Q: What does SevenNet-l3i5 (machine-learned potential) give for SiGeP2O (P21)?
A: The bulk modulus is 24 GPa.

Q: What does GW (G0W0 from PBEsol) give for Sc2AlN3 (P-3m1)?
A: The computed min. direct gap is 3.012 eV.

Task: estimate the r2SCAN meta-GGA result for Ag3PS3 (R3c).
Answer: hole effective mass (harmonic mean over directions) 0.565 m0

Task: estimate the DFT (PBE) result for cupric oxide (P42/mmc) (external pressure of 2 GPa).
Answer: volume 11 A^3/atom
Experiment gives CuO (C2/c) at ambient pressure a volume of 9.85 Å³/atom (diffraction).